## B19 MoIr [Pmma]
PET-OMAD-S (machine-learned potential) results
volume: 14.5 Å³ per atom
measured: volume 14.64 Å³/atom (diffraction)

## GaAlN2 [P3m1], -1% biaxial strain in the (11-20) plane
r2SCAN results
volume: 10.8 Å³ per atom

## antiperovskite InSc3C [Pm-3m, No. 221]
PBEsol results
volume: 18.3 Å³ per atom

## ordered Sc0.5Ga0.5N [Cm, No. 8]
PBEsol results
volume: 12.4 Å³ per atom